According to r2SCAN+rVV10, SrAu$_{2}$Ge$_{2}$ in I4/mmm, tetragonal has a formation energy of -0.52 eV/atom.

At the r2SCAN+rVV10 level, vanthoffite-type Na$_{6}$Fe(SO$_{4}$)$_{4}$ shows a formation energy of -1.91 eV/atom.

According to r2SCAN+rVV10, Ag16Sn7ReTe8S16 in Fmm2 has a formation energy of -0.20 eV/atom.

According to r2SCAN, Ba8Bi15PO48 in P312 has a formation energy of -1.54 eV/atom.

According to r2SCAN, G-phase Hf$_{6}$Co$_{16}$Si$_{7}$ has a formation energy of -0.61 eV/atom.

At the r2SCAN level, Si$_{2}$BAs in R3m, rhombohedral shows a formation energy of 0.08 eV/atom.

According to HSE06, Li$_{2}$Ba$_{2}$CeO$_{5}$ in C2/m, monoclinic has a formation energy of -2.68 eV/atom.

According to r2SCANh, CuGeAsSe in R3m, rhombohedral has a formation energy of -0.22 eV/atom.

Measurements on GaN (P63mc) find a formation enthalpy of -37.7 kcal/mol (N2 equilibrium pressure). At the r2SCAN level, hexagonal gallium nitride shows a formation energy of -0.63 eV/atom.

At the r2SCAN level, BaIn$_{2}$O$_{4}$ in P2$_{1}$/c, monoclinic shows a formation energy of -2.15 eV/atom.

At the r2SCAN level, La$_{3}$ThN$_{4}$ in Pm$\bar{3}$m, cubic shows a formation energy of -1.59 eV/atom.

At the r2SCAN+rVV10 level, InAsTe$_{3}$ in P2$_{1}$/m, monoclinic shows a formation energy of -0.19 eV/atom.

At the r2SCAN+U level, Cu$_{15}$Mg$_{8}$GeO$_{32}$ in P1, triclinic shows a formation energy of -1.31 eV/atom.

According to r2SCAN+rVV10, Li$_{4}$Hf$_{3}$S$_{8}$ in R$\bar{3}$m, rhombohedral has a formation energy of -1.68 eV/atom.

In the lab, Na2MoO4 (Fd-3m) shows a formation enthalpy of -364 kcal/mol (298 K). According to r2SCAN+rVV10, sodium molybdate in Fd$\bar{3}$m, cubic has a formation energy of -2.26 eV/atom.

Experiment gives K2ZrSi3O9 (P63/m) a formation enthalpy of -4569.9 kJ/mol (wadeite, 298 K, drop-solution calorimetry). At the HSE06 level, wadeite (K$_{2}$ZrSi$_{3}$O$_{9}$) shows a formation energy of -2.94 eV/atom.

According to r2SCAN+rVV10, BiAlO$_{3}$ in Pcca, orthorhombic has a formation energy of -2.33 eV/atom.

At the r2SCAN+rVV10 level, Na$_{2}$PdF$_{5}$ in C2/c, monoclinic shows a formation energy of -2.30 eV/atom.

At the rev-vdW-DF2 level, Si24OSe47 in P1 shows a formation energy of -0.41 eV/atom.

When YZn (Pm-3m) is measured, the formation enthalpy is -89.7 kJ/mol, or -0.465 eV per atom (give or take 0.023, extrapolated from higher temperatures, at 298 K, from the vapour pressure of zinc). At the MS2 level, B2 YZn in Pm-3m shows a formation energy of -0.35 eV/atom.

At the r2SCAN level, SmMn$_{2}$Si$_{2}$ in I4/mmm, tetragonal shows a formation energy of -0.63 eV/atom.

At the r2SCAN level, Ho$_{3}$PdGe$_{3}$ in C2/m, monoclinic shows a formation energy of -1.01 eV/atom.

According to r2SCANh, YBi$_{15}$O$_{24}$ in P1, triclinic has a formation energy of -1.38 eV/atom.

According to r2SCAN+U, Y$_{3}$CuO$_{6}$ in P$\bar{1}$, triclinic has a formation energy of -3.12 eV/atom.